Computed values

Compound	Symmetry	Case	Functional	Remark	Highest optical phonon frequency at Γ [1/cm]	expt.
GaAl2PAs2	P3m1	-	DFT (PBEsol)	without LO-TO splitting	420	-
hexagonal diamond elemental silicon	-	-	modified Tersoff (force field)	without LO-TO splitting	614	highest zone-centre phonon 516 cm⁻¹ (4-layer polytype, powder, Raman at room temperature)
In3STe2	P-3m1	-	PET-OMAD-S (machine-learned potential)	without LO-TO splitting	143	-
BaScGeH	P-6m2	-	PET-OMAD-S (machine-learned potential)	without LO-TO splitting	766	-
TiTaW2	P4mm	-	DFT (PBEsol)	without LO-TO splitting	281	-
Heusler ScPd2Al	Fm-3m	on the lattice of ScPd2Ga	DFT-LDA	without LO-TO splitting	281	-
ScInAlN3	P3m1	-	MACE-MPA-0 (machine-learned potential)	without LO-TO splitting	615	-
α-Sn	Fd-3m	at 4 GPa	GFN1-xTB (tight binding)	without LO-TO splitting	229	Sn (diamond cubic (alpha-Sn), Fd-3m): highest zone-centre phonon 198 cm⁻¹ (film, 300 K, Raman spectroscopy)